crystal & space group & case & method & remark & result & measured \\
\hline
HfPdGa & P-6m2 & - & PET-OMat-S (machine-learned potential) & - & enthalpy of formation -0.67 eV atom⁻¹ & - \\
Rh2CuSi2 & P4/mbm & - & DFT (PBEsol) & doubtful & ab-plane electron-phonon resistivity at room temperature 22.91 micro-ohm cm; c-axis electron-phonon resistivity at room temperature 28.88 micro-ohm cm; electron-phonon mass enhancement parameter λ 0.299 & - \\
2H-AlAgO2 & - & +1% uniaxial strain along [0001] & r2SCAN meta-GGA & without LO-TO splitting & highest phonon wavenumber at q = 0 (without LO–TO splitting) 799 1/cm & unstrained AlAgO2 (3-layer polytype, R-3m): highest zone-centre phonon = 711 cm⁻¹ (powder, Raman) \\
In2Cs3I5 & C2/m & - & DFT (PBEsol) & - & V/N 48.4 Å^3/atom & - \\